Calculated properties

KHBr$_{2}$ [C2/c, no. 15] was studied in r2SCAN+D3(BJ)-ATM, where its volume equals 30.3 Å³/atom.
Within optB86b-vdW, Ir$_{2}$Ni$_{4}$In$_{2}$BC [I4/mmm, no. 139] is found to have a density of states within about 0.2 eV of the Fermi level of 0.553 states/eV per atom.
KAsF$_{6}$ [R$\bar{3}$, no. 148] (same cell size and shape as KPF$_{6}$) was studied in HSE06+BSE, where its binding energy of the lowest direct exciton equals 3.545 eV, its energy of the lowest bright exciton equals 5.917 eV and its refractive index at 589 nm with excitons equals 1.497.
NbCoGe [P4/nmm, no. 129] was studied in BEEF-vdW, where its volume equals 14.4 Å³/atom.
Within LDA, CaF2-type FeSi$_{2}$ is found to have a volume of 12.5 Å³/atom. In the lab, FeSi2 (P4/mmm) shows a volume of 12.47 Å³/atom (diffraction).
Within r2SCAN, NiGaO$_{3}$ [P6$_{3}$/mmc, no. 194] (+1% equibiaxial strain in (11$\bar{2}$0)) is found to have a density of states within about 0.2 eV of the Fermi level of 0.174 states/eV per atom, a spin polarisation near the Fermi level of 100 %, a largest spin moment on one atom of 0.976 μB, an energy relative to the unstrained cell of -2.062 meV/atom and a mean in-plane stress, positive in tension of -2.462 GPa.
Within MACE-MPA-0 (machine-learned potential), Cu3AsO2Se2 [C2] is found to have a volume of 16.7 Å³/atom.
CaNiGeSi$_{2}$ [I4mm, no. 107] was studied in HSE06, where its formation energy equals -0.45 eV/atom.
Within r2SCANh, Mg$_{2}$Pb$_{2}$SeTe$_{3}$ [P$\bar{4}$m2, no. 115] is found to have a computed band gap of 1.69 eV.
Within SevenNet-l3i5 (machine-learned potential), Fe$_{2}$Ni$_{3}$Au [P4/mmm, no. 123] is found to have a shear modulus (Hill average) of 49.63 GPa, a Young's modulus (Hill average) of 137.0 GPa, an elastic constant C11 of 241.7 GPa, an elastic constant C12 of 131.2 GPa, an elastic constant C13 of 208.7 GPa and an elastic constant C33 of 274.8 GPa.
Within HSE06, CoIr$_{3}$Sb$_{4}$Te$_{4}$ [R3, no. 146] (-1.2% equibiaxial strain in (0001)) is found to have a computed band gap of 1.10 eV.
Within PBEsol, SrMg2P2O8 [P-3] is found to have a computed smallest direct gap of 4.874 eV.
Within r2SCAN, ScPt2Ga [P4/mmm] is found to have a resistivity times mean free path, ρλ (in the basal plane) of 8.657 10⁻¹⁶ Ω m² and a resistivity times mean free path, ρλ (along c) of 205.6 10⁻¹⁶ Ω m².
Within PBEsol, CoZrF6 [R-3] is found to have a lowest optical phonon at the zone centre (negative if imaginary) of 20.83 cm⁻¹.
Hf2MoAu [Fm-3m] was studied in PBEsol+DMFT, where its largest lasting moment of a d shell in the paramagnet equals 0.057 μB, its largest instantaneous moment of a d shell equals 1.656 μB and its mass enhancement of the quasiparticles equals 1.026.
AsOF [P$\bar{1}$, no. 2] was studied in PBEsol+D3, where its volume equals 14.0 Å³/atom.
Au$_{2}$Sn [I4/mcm, no. 140] was studied in PBEsol, where its Drude plasma energy (mean over directions) equals 6.462 eV, its Drude plasma energy (in the basal plane) equals 5.478 eV, its Drude plasma energy (along c) equals 8.079 eV, its resistivity times mean free path, ρλ (mean over directions) equals 12.11 10⁻¹⁶ Ω m², its resistivity times mean free path, ρλ (in the basal plane) equals 15.16 10⁻¹⁶ Ω m² and its resistivity times mean free path, ρλ (along c) equals 8.631 10⁻¹⁶ Ω m².
monoclinic Cu$_{2}$GeS$_{3}$ (+1.5% equibiaxial strain in (010)) was studied in r2SCAN, where its volume equals 18.6 Å³/atom.
rutile VO2 [P42/mnm] (+1.5% biaxial strain in the (110) plane) was studied in rev-vdW-DF2, where its density of states within about 0.2 eV of the Fermi level equals 0.564 states/eV per atom, its spin polarisation near the Fermi level equals 95.84 % and its largest spin moment on one atom equals 1.071 μB.
Within SevenNet-0 (machine-learned potential), Cu$_{2}$HgPbS$_{4}$ [I$\bar{4}$2m, no. 121] (at 1 GPa) is found to have a lowest optical phonon at the zone centre (negative if imaginary) of 35.92 cm⁻¹.
Within HSE06, BaLaAuS$_{3}$ [Cmcm, no. 63] is found to have a computed band gap of 2.53 eV.
CdInPd$_{3}$Si [R3m, no. 160] was studied in revTPSS, where its density of states within about 0.4 eV of the Fermi level equals 0.415 states/eV per atom.
Within LDA, Cu$_{2}$ZnZrSe$_{4}$ [I$\bar{4}$2m, no. 121] (strained +4.5% in shear between [001] and [100]) is found to have an energy relative to the unstrained cell of 1.642 meV/atom and a shear stress of 0.572 GPa.
Within r2SCAN, InGa$_{2}$P$_{2}$Sb [Imm2, no. 44] (-2.25% strain along the [010] axis, no transverse cell relaxation) (remark: without LO-TO splitting) is found to have a highest zone-center phonon frequency of 346 cm-1.